Computed values

formula; symmetry; observed; functional; remark; result
MoSTe; P63mc, #186; -; PBE+D3(BJ); -; "elastic stiffness coefficient c33 80.16 GPa; elastic stiffness coefficient c44 27.55 GPa"
hexagonal CdTe; -; "CdTe (F-43m): Debye temperature = 160 K (calorimetric, limit T to 0 K); CdTe (zincblende, F-43m): Poisson's ratio = 0.41, longitudinal speed of sound = 3.4 km/s (300 K), transverse speed of sound = 1.7 km/s (300 K)"; PW91; -; "elastic stiffness coefficient c33 64.68 GPa; elastic stiffness coefficient c44 11.33 GPa; Poisson's ratio νH in the Hill approximation 0.334; speed of sound (longitudinal, polycrystalline) 3.117 km/s; transverse acoustic velocity vT in polycrystalline form 1.556 km/s; θD^el 157.8 K"
GaAlN2; P3m1, #156; -; DFT (PBE); -; "elastic stiffness coefficient c33 368.5 GPa; elastic stiffness coefficient c44 96.91 GPa; Poisson's ratio νH in the Hill approximation 0.246; empirical Vickers hardness estimate 16.93 GPa; speed of sound (longitudinal, polycrystalline) 8.485 km/s; transverse acoustic velocity vT in polycrystalline form 4.924 km/s"
NbLiTeO6; R3, #146; -; DFT (PBE); -; "elastic stiffness coefficient c33 245.4 GPa; elastic stiffness coefficient c44 116.4 GPa; Poisson's ratio νH in the Hill approximation 0.169; speed of sound (longitudinal, polycrystalline) 6.752 km/s; transverse acoustic velocity vT in polycrystalline form 4.261 km/s; θD^el 614.0 K"
WSTe; P63mc, #186; -; PBE+D3(BJ); -; "elastic stiffness coefficient c33 80.52 GPa; elastic stiffness coefficient c44 28.58 GPa; Poisson's ratio νH in the Hill approximation 0.182"
Ba3Ge2; P43212; -; DFT (PBEsol); -; "elastic stiffness coefficient c33 61.17 GPa; elastic stiffness coefficient c44 21.58 GPa; Poisson's ratio νH in the Hill approximation 0.278; speed of sound (longitudinal, polycrystalline) 3.126 km/s; transverse acoustic velocity vT in polycrystalline form 1.732 km/s; θD^el 178.7 K"
Cu2InGaO4; P-3m1; -; DFT (PBE); -; "elastic stiffness coefficient c33 368.4 GPa; elastic stiffness coefficient c44 23.16 GPa"
Na2TaNbO6; P4/mmm; -; DFT (PBEsol); -; "elastic stiffness coefficient c33 454.9 GPa; elastic stiffness coefficient c44 77.76 GPa; Poisson's ratio νH in the Hill approximation 0.264; speed of sound (longitudinal, polycrystalline) 7.901 km/s; transverse acoustic velocity vT in polycrystalline form 4.474 km/s; θD^el 642.0 K"
Ti2S3Se; P3m1, #156; -; GFN1-xTB (tight binding); doubtful: it relaxed to a cell whose proportions differ from the given one's by over 8%; "elastic stiffness coefficient c33 74.00 GPa; elastic stiffness coefficient c44 0.99 GPa"
Cd2SeTe; R3m; -; PBEsol+D3(BJ); -; "elastic stiffness coefficient c33 78.27 GPa; elastic stiffness coefficient c44 8.90 GPa"
GeSi5; P3m1; -; DFT (PBE); -; "elastic stiffness coefficient c33 181.1 GPa; elastic stiffness coefficient c44 54.94 GPa"
Hf8O13; R-3; -; DFT (PBE); -; "elastic stiffness coefficient c33 214.3 GPa; elastic stiffness coefficient c44 87.40 GPa; Poisson's ratio νH in the Hill approximation 0.314; speed of sound (longitudinal, polycrystalline) 5.149 km/s; transverse acoustic velocity vT in polycrystalline form 2.680 km/s; θD^el 369.1 K"
WNbS3Se; P3m1, #156; -; GFN1-xTB (tight binding); -; "elastic stiffness coefficient c33 91.54 GPa; elastic stiffness coefficient c44 3.90 GPa"
HfTa2C3; I4/mmm, #139; -; DFT (PBEsol); -; "elastic stiffness coefficient c33 715.3 GPa; elastic stiffness coefficient c44 188.3 GPa; isotropically averaged Drude plasma energy 6.795 eV; intraband plasma frequency ωp (E ∥ ab) 6.659 eV; Drude plasma energy ħω_p along the c axis 7.059 eV; directionally averaged resistivity–mean free path product 9.107 10⁻¹⁶ Ω m²"
Al3ScO6; R3, #146; -; DFT (PBE); -; "elastic stiffness coefficient c33 346.7 GPa; elastic stiffness coefficient c44 107.5 GPa; Poisson's ratio νH in the Hill approximation 0.267; speed of sound (longitudinal, polycrystalline) 9.596 km/s; transverse acoustic velocity vT in polycrystalline form 5.409 km/s; θD^el 846.6 K"
hcp Ti; -; C33 = 180.7 GPa (α, hexagonal close-packed, single crystal, 298 K, adiabatic), C44 = 46.5 GPa (experimental value quoted from Landolt-Börnstein); DFT (PBE); -; "elastic stiffness coefficient c33 187.1 GPa; elastic stiffness coefficient c44 43.31 GPa"